{"compound": "CsVMo2O8", "space_group": "P-3m1", "system": "at 4 GPa", "method": "PBE+U", "largest atomic spin magnetic moment [μ_B]": 1.712}
{"compound": "YCr4Ge2", "space_group": "#136", "method": "GGA-PBE", "largest atomic spin magnetic moment [μ_B]": 0.000}
{"compound": "CdFeTe2", "space_group": "#115", "system": "(001) biaxial strain, ε = +1%", "method": "GGA-PBE", "largest atomic spin magnetic moment [μ_B]": 3.029, "E_strain [meV atom⁻¹]": 0.658, "avg. in-plane stress (+ = tension) [GPa]": 0.396}
{"compound": "CoZrNb2O8", "space_group": "#3", "method": "PBE+U", "largest atomic spin magnetic moment [μ_B]": 2.740}
{"compound": "VCuI2F", "space_group": "#12", "system": "pressurized to 6 GPa", "method": "r²SCAN", "remark": "doubtful: differences from other cells or methods may come from unequal k-meshes, smearings or other settings", "largest atomic spin magnetic moment [μ_B]": 1.967}
{"compound": "V2AlO4", "space_group": "#141", "method": "GGA-PBEsol", "largest atomic spin magnetic moment [μ_B]": 1.911}
{"compound": "MgFeCr4O8", "space_group": "#44", "method": "r²SCAN", "largest atomic spin magnetic moment [μ_B]": 3.580}
{"compound": "In2V2O3S3", "space_group": "C2", "system": "spins alternating (010) planes", "method": "PBE+U", "largest atomic spin magnetic moment [μ_B]": 1.822}
{"compound": "BiMnO2S", "space_group": "#99", "method": "HSEsol", "largest atomic spin magnetic moment [μ_B]": 3.359}
{"compound": "rhombohedral BiFeO3", "space_group": "R3c", "system": "at 4.5 GPa", "experiment": "BiFeO3 (perovskite, R3c) at ambient pressure: ordered moment = 3.7 μB (for Fe, neutron diffraction)", "method": "GGA-PBE", "largest atomic spin magnetic moment [μ_B]": 3.666}
{"compound": "CoZn5O6", "space_group": "P3m1", "method": "LAK", "largest atomic spin magnetic moment [μ_B]": 2.642}
{"compound": "KYMnO4", "space_group": "#57", "method": "PBE+U", "largest atomic spin magnetic moment [μ_B]": 3.070}
{"compound": "PbRuO3", "space_group": "#160", "system": "in the unit cell of PbZrO3", "method": "GGA-PBE", "largest atomic spin magnetic moment [μ_B]": 1.342}
{"compound": "CrSBr", "space_group": "#59", "system": "alternating spin-up and spin-down (110) planes", "experiment": "CrSBr (Pmmn): ordered moment = 3.09 μB (for Cr, at 1.8 K, by neutron diffraction, on a powder)", "method": "LDA", "largest atomic spin magnetic moment [μ_B]": 3.101}
{"compound": "Ba2Mn3As2O2", "space_group": "#139", "system": "in the unit cell of Ba2Zn3As2O2", "method": "GGA-PBEsol", "largest atomic spin magnetic moment [μ_B]": 3.490}
{"compound": "Cr6Co16Si7", "space_group": "#139", "method": "GGA-PBE", "largest atomic spin magnetic moment [μ_B]": 2.650}